DFT results

1. LiMnO4·3H2O in P6_3mc, #186: r2SCAN+rVV10 cell volume per atom 9 Å^3/atom
2. LiCr(BF4)F2 in P-1: r2SCAN+U cell volume per atom 14 Å^3/atom
3. V3B4 in Immm, #71: DFT-r2SCAN cell volume per atom 8 Å^3/atom; vs expt.: volume 8.52 Å³/atom (diffraction)
4. ordered W0.75Mo0.25O2 in P1, #1, spin-paired calculation: DFT-r2SCAN cell volume per atom 11 Å^3/atom
5. KHfO2F in P4/mmm, #123: HSEsol cell volume per atom 14 Å^3/atom
6. Li5Mn2CoP2H6 in C2/m: DFT-r2SCAN cell volume per atom 11 Å^3/atom
7. tephroite (Mn2SiO4): r2SCAN+U+rVV10 cell volume per atom 12 Å^3/atom; vs expt.: volume 11.62 Å³/atom (diffraction)
8. Si2O3Br2 in P321, #150: rev-vdW-DF2 cell volume per atom 25 Å^3/atom